We ran HSE06+D3(BJ) on AuAsS (Cm, #8) (remark: doubtful) and found that its atomic volume is 19.5 Å³/atom.

We ran r2SCAN on MgAl2O4 (magnesium aluminum oxide) (Cmcm, #63) (uniaxial strain ∥ [100]: +2.25%, transverse dimensions constant) (remark: without LO-TO splitting) and found that its ω_max(Γ) is 798 1/cm. As measured, unstrained MgAl2O4 (cubic spinel, Fd-3m) has a highest zone-centre phonon of 782 cm⁻¹ (single crystal, Raman spectroscopy).

When W2SeSTe2 (P1, #1) is calculated with SCAN, the orientationally averaged effective hole mass (harmonic average) is 1.178 m0.

We ran HLE16 on MgSiF6 (magnesium silicofluoride) (R-3, #148) and found that its electron effective mass m* is 0.75 m0.

When Zr2Ta3TiN6 (R32, #155) is calculated with PBEsol, the density of states within about 0.4 eV of the Fermi energy is 0.384 states/eV per atom, the Voigt–Reuss–Hill shear modulus is 176.3 GPa, the E_Hill is 445.4 GPa, the elastic stiffness constant C11 is 577.0 GPa, the elastic stiffness constant C12 is 190.8 GPa and the elastic stiffness constant C13 is 167.2 GPa.

When Al3CuNiZnY3 (P-6, #174) is calculated with PBEsol, the density of states within about 0.2 eV of the Fermi energy is 0.742 states/eV per atom, the Voigt–Reuss–Hill shear modulus is 41.64 GPa, the E_Hill is 108.1 GPa, the elastic stiffness constant C11 is 139.2 GPa, the elastic stiffness constant C12 is 49.53 GPa and the elastic stiffness constant C13 is 79.32 GPa.

When Ga3Cu2La (P6/mmm, #191) (-1.6% equibiaxial strain in (10-10)) is calculated with PBEsol, the density of states within about 0.2 eV of the Fermi energy is 0.315 states/eV per atom and the average in-plane stress (tensile positive) is -2.876 GPa.

When CaKBN2 (I-4m2, #119) is calculated with PBE0, the computed direct band gap is 3.235 eV.

We ran HSE06 on Zn3SSe2 (I-4m2, #119) (+2.4% equibiaxial strain in (001)) and found that its computed direct band gap is 2.516 eV.

We ran LDA on InNbTa2 (P4/mmm, #123) (keeping the Zr2NbIn lattice) (remark: doubtful) and found that its mean Fermi velocity ⟨vF⟩ is 3.324 10⁵ m/s.

When Rh2FeSc3 (P4/mmm, #123) is calculated with HSE06 (remark: doubtful), the minimum optical phonon frequency ω_min at the Γ point (imaginary modes negative) is 66.33 1/cm.

When CoV2 (I4/mcm, #140) is calculated with optB88-vdW (remark: without LO-TO splitting), the ω_max(Γ) is 368 1/cm.

We ran GLLB-SC on SnSiS2Se2 (C2) and found that its computed band gap is 3.24 eV.

We ran PBEsol on HgCs2Br3Cl (Cm, #8) (remark: doubtful: it relaxed to a cell whose proportions differ from the given one's by over 8%) and found that its mean high-frequency relative permittivity is 3.574 and its long-wavelength refractive index n∞ averaged over polarisation directions is 1.890.

We ran PBEsol on AlIn3N3As (Pmm2, #25) (remark: without LO-TO splitting) and found that its ω_max(Γ) is 557 1/cm.

When B2NP (I-42d, #122) is calculated with GFN1-xTB (tight binding), the computed direct band gap is 2.902 eV.

When SeO2 (selenium(IV) oxide) (Ama2, #40) is calculated with HSE06, the computed direct band gap is 5.480 eV.

When Bi2SrSe6 (P-31m, #162) is calculated with MACE-MPA-0 (machine-learned potential) (remark: without LO-TO splitting), the ω_max(Γ) is 165 1/cm.

When WAl6O12 (R-3, #148) is calculated with DD-RSH-CAM, the computed direct band gap is 6.066 eV.

We ran HISS+SOC on Zn2AuTi (P4/mmm, #123) and found that its atomic volume is 15.6 Å³/atom.

When NiPtSe4 (C2/m, #12) is calculated with SCAN+rVV10 (remark: doubtful: it includes the strain energy of another functional's geometry), the enthalpy of formation is -0.40 eV per atom.

We ran PBEsol on Ag2ZnSnS3Se (P1) and found that its atomic volume is 23.0 Å³/atom.

When ordered GaSe0.5S0.5 (P3m1, #156) (+1% [1-100] uniaxial strain) is calculated with r2SCANh, the computed band gap is 2.18 eV.

We ran LDA on Zn2MgSeTe2 (P3m1, #156) and found that its elastic-constant Debye temperature TD is 225.7 K.